## In3GaTeSe3 (P3m1)
PBE+D3(BJ) results
cell length a: 4.045 Å
c lattice constant: 16.74 Å
crystallographic density D_x: 5.451 g/cm³
nearest-neighbor distance averaged over all atoms: 2.655 Å
shortest Ga nearest-neighbour distance: 2.621 Å
maximum distance from Ga to its first-shell neighbors: 2.672 Å

## Al2 In1 N4 Sc1 (Pm)
PBE results
cell length a: 5.439 Å
lattice constant b: 3.323 Å
c lattice constant: 5.706 Å
crystallographic density D_x: 4.344 g/cm³
nearest-neighbor distance averaged over all atoms: 1.958 Å
lattice parameter β (conventional cell): 90.05 °

## Cu3 In1 O2 (R-3m)
PBEsol results
cell length a: 5.702 Å
c lattice constant: 9.746 Å
crystallographic density D_x: 6.126 g/cm³
nearest-neighbor distance averaged over all atoms: 1.936 Å

## In2Ga3Sb5 (Imm2), -2.4% uniaxial strain along [100]
r2SCAN results
cell length a: 4.350 Å
lattice constant b: 22.35 Å
c lattice constant: 6.357 Å
crystallographic density D_x: 5.630 g/cm³
nearest-neighbor distance averaged over all atoms: 2.684 Å
shortest Ga nearest-neighbour distance: 2.653 Å

## Se8 Sn1 Ta1 Ti2 (P2/m), pressurized to 4 GPa
r²SCAN+D3(BJ) results
cell length a: 6.345 Å
lattice constant b: 3.534 Å
c lattice constant: 11.51 Å
crystallographic density D_x: 6.612 g/cm³
nearest-neighbor distance averaged over all atoms: 2.560 Å
shortest Ta nearest-neighbour distance: 2.555 Å

## B2 Mg1 O6 Sr2 (C2/m)
PBE results
cell length a: 9.128 Å
lattice constant b: 5.190 Å
c lattice constant: 6.197 Å
crystallographic density D_x: 4.093 g/cm³
nearest-neighbor distance averaged over all atoms: 1.674 Å
lattice parameter β (conventional cell): 118.8 °
expt.: a = 9.046, b = 5.158, c = 6.103 Å (single crystal, 113 K, single-crystal X-ray diffraction, on the paper's own axes)

## Mo1 S8 Ta2 W1 (P3m1), pressurized to 3 GPa
PBE+D3(BJ) results
cell length a: 3.199 Å
c lattice constant: 23.34 Å
crystallographic density D_x: 7.212 g/cm³
nearest-neighbor distance averaged over all atoms: 2.423 Å
shortest Ta nearest-neighbour distance: 2.437 Å
maximum distance from Ta to its first-shell neighbors: 2.442 Å

## Al1 Ga1 O3 (R3), (0001)-plane biaxial strain: +1%
PBEsol results
cell length a: 4.962 Å
c lattice constant: 13.75 Å
crystallographic density D_x: 4.918 g/cm³
nearest-neighbor distance averaged over all atoms: 1.892 Å
shortest Al nearest-neighbour distance: 1.863 Å
maximum distance from Al to its first-shell neighbors: 2.019 Å

## TaWS3Se, sheet, -2% uniaxial strain in its plane, at right angles to a shortest lattice vector
PBEsol results
cell length a: 3.280 Å
lattice constant b: 5.545 Å
nearest-neighbor distance averaged over all atoms: 2.430 Å
distance between the outermost atomic planes: 3.287 Å
shortest W nearest-neighbour distance: 2.391 Å
maximum distance from W to its first-shell neighbors: 2.530 Å

## Ag2 Hg1 Sr1 (Cmcm), +3.6% uniaxial deformation along [001]
PBE results
cell length a: 4.756 Å
lattice constant b: 11.17 Å
c lattice constant: 7.702 Å
crystallographic density D_x: 8.178 g/cm³
nearest-neighbor distance averaged over all atoms: 2.997 Å
shortest Sr nearest-neighbour distance: 3.290 Å

## N5 Ti3 V2 (R-3m), pressurized to 20 GPa
r2SCAN results
cell length a: 2.909 Å
c lattice constant: 35.44 Å
crystallographic density D_x: 6.053 g/cm³
nearest-neighbor distance averaged over all atoms: 2.047 Å
shortest N nearest-neighbour distance: 2.036 Å
maximum distance from N to its first-shell neighbors: 2.077 Å

## Ni1 Pt1 W2 (Pmmm), (001)-plane biaxial strain: +0.5%
PBE results
cell length a: 2.715 Å
lattice constant b: 4.015 Å
c lattice constant: 5.393 Å
crystallographic density D_x: 17.56 g/cm³
nearest-neighbor distance averaged over all atoms: 2.626 Å
shortest Ni nearest-neighbour distance: 2.696 Å